DFT results

We ran DFT (r2SCAN) on potassium hexafluoroarsenate (space group R-3) (uniaxial strain ε = +3% along [0001]) and found that its unit cell dimension a is 7.266 Å, its unit cell dimension c is 7.384 Å, its mass per unit volume is 3.364 g/cm3, its average nearest-neighbor distance is 1.878 Å, its shortest F nearest-neighbour distance is 1.741 Å and its longest F–neighbour distance in the first coordination sphere is 1.741 Å. In experiments on unstrained KAsF6 (R-3), a = 7.348, c = 7.274 Å (291 K, diffraction).

We ran r2SCAN+D3(BJ) on Zr3S2Se4 (space group P-3m1) and found that its unit cell dimension a is 3.749 Å, its unit cell dimension c is 18.19 Å, its mass per unit volume is 4.904 g/cm3, its average nearest-neighbor distance is 2.647 Å, its shortest S nearest-neighbour distance is 2.580 Å and its longest S–neighbour distance in the first coordination sphere is 2.580 Å.

When ordered Sc0.8Ga0.2N (space group Immm) is calculated with hybrid DFT (HSE06), the unit cell dimension a is 3.138 Å, the lattice parameter b is 4.473 Å, the unit cell dimension c is 15.60 Å, the mass per unit volume is 4.847 g/cm3 and the average nearest-neighbor distance is 2.198 Å.

We ran DFT (r2SCAN) on MgZn5O6 (space group P-3m1) (pressurized to 12 GPa) and found that its unit cell dimension a is 2.955 Å, its unit cell dimension c is 14.46 Å, its mass per unit volume is 6.788 g/cm3, its average nearest-neighbor distance is 2.085 Å, its shortest Zn nearest-neighbour distance is 2.093 Å and its longest Zn–neighbour distance in the first coordination sphere is 2.101 Å.

We ran DFT-PBEsol on Ti2Pt2NiCuAl2 (space group P-4m2) (pressurized to 5 GPa) and found that its unit cell dimension a is 4.255 Å, its unit cell dimension c is 6.002 Å, its mass per unit volume is 10.12 g/cm3, its average nearest-neighbor distance is 2.595 Å, its shortest Ti nearest-neighbour distance is 2.587 Å and its longest Ti–neighbour distance in the first coordination sphere is 2.621 Å.

We ran HSE06+D3 on MgPSe3 (space group R-3) and found that its unit cell dimension a is 6.372 Å, its unit cell dimension c is 20.65 Å, its mass per unit volume is 4.010 g/cm3, its average nearest-neighbor distance is 2.294 Å and its average distance from P to its 4 nearest neighbors is 2.189 Å. Measurements on it find a = 6.392, c = 20.146 Å (295 K, powder X-ray diffraction).

We ran DFT (r2SCAN) on Mg4CuGa (space group I422) and found that its unit cell dimension a is 6.616 Å, its unit cell dimension c is 5.173 Å, its mass per unit volume is 3.381 g/cm3, its average nearest-neighbor distance is 2.725 Å, its shortest Cu nearest-neighbour distance is 2.586 Å and its longest Cu–neighbour distance in the first coordination sphere is 2.795 Å.

We ran DFT (r2SCAN) on anticotunnite lithium oxide (uniaxial strain ε = +0.5% along [010]) and found that its unit cell dimension a is 5.052 Å, its lattice parameter b is 3.105 Å, its unit cell dimension c is 5.808 Å, its mass per unit volume is 2.178 g/cm3, its average nearest-neighbor distance is 1.939 Å and its shortest O nearest-neighbour distance is 1.937 Å. In the lab, unstrained Li2O (CaF2 type, Fm-3m) shows a density of 2.013 g/cm³.

When La4S2TeSeH4 (space group C2/m) (under biaxial strain of +2.4% in the (001) plane) is calculated with DFT (r2SCAN), the unit cell dimension a is 18.03 Å, the lattice parameter b is 4.220 Å, the unit cell dimension c is 7.103 Å, the mass per unit volume is 5.610 g/cm3, the average nearest-neighbor distance is 2.616 Å and the shortest La nearest-neighbour distance is 2.346 Å.

When ScSnTe (space group P4/nmm) (pressurized to 2 GPa) is calculated with DFT (r2SCAN), the unit cell dimension a is 4.056 Å, the unit cell dimension c is 8.945 Å, the mass per unit volume is 6.572 g/cm3, the average nearest-neighbor distance is 2.956 Å, the shortest Sc nearest-neighbour distance is 2.999 Å and the longest Sc–neighbour distance in the first coordination sphere is 3.210 Å.

We ran DFT (r2SCAN) on BaCu2O2 (space group I4_1/amd) and found that its unit cell dimension a is 5.730 Å, its unit cell dimension c is 10.03 Å, its mass per unit volume is 5.978 g/cm3, its average nearest-neighbor distance is 1.986 Å, its shortest O nearest-neighbour distance is 1.825 Å and its longest O–neighbour distance in the first coordination sphere is 1.825 Å. In experiments on it, a = 5.722, c = 10.064 Å (diffraction).

When titanium (space group Fm-3m) is calculated with DFT-PBEsol, the unit cell dimension a is 4.047 Å, the mass per unit volume is 4.795 g/cm3, the average nearest-neighbor distance is 2.862 Å and the average distance from Ti to its 12 nearest neighbors is 2.862 Å. Experimentally, Ti (fcc, Fm-3m) has a = 4.116 Å (film, nanostructure, nanocrystalline, ECR plasma sputtered on NaCl, X-ray and electron diffraction). Experimentally, Ti (phase not stated) has a density of 4.51 g/cm³ (one of several solid forms).

We ran hybrid DFT (HSE06) on ordered Mg0.25Cd0.75Te (space group P3m1) (uniaxial strain ε = +2% along [1-100]) and found that its unit cell dimension a is 4.683 Å, its unit cell dimension c is 15.05 Å, its mass per unit volume is 5.141 g/cm3, its average nearest-neighbor distance is 2.830 Å, its shortest Cd nearest-neighbour distance is 2.841 Å and its longest Cd–neighbour distance in the first coordination sphere is 2.855 Å.

When ordered Ga0.75Al0.25P0.25As0.75 (space group R3m) (pressurized to 2 GPa) is calculated with hybrid DFT (HSE06), the unit cell dimension a is 3.947 Å, the unit cell dimension c is 38.69 Å, the mass per unit volume is 4.695 g/cm3, the average nearest-neighbor distance is 2.402 Å, the shortest As nearest-neighbour distance is 2.423 Å and the longest As–neighbour distance in the first coordination sphere is 2.441 Å.

When Pb2CdS3 (space group Immm) (under biaxial strain of +4.5% in the (001) plane) is calculated with DFT (r2SCAN), the unit cell dimension a is 4.237 Å, the lattice parameter b is 6.161 Å, the unit cell dimension c is 11.92 Å, the mass per unit volume is 6.647 g/cm3, the average nearest-neighbor distance is 2.833 Å and the shortest Cd nearest-neighbour distance is 2.763 Å.

When Ti2NbAlC2 (space group P3m1) is calculated with DFT (r2SCAN), the unit cell dimension a is 3.097 Å, the unit cell dimension c is 18.70 Å, the mass per unit volume is 5.122 g/cm3 and the average nearest-neighbor distance is 2.247 Å.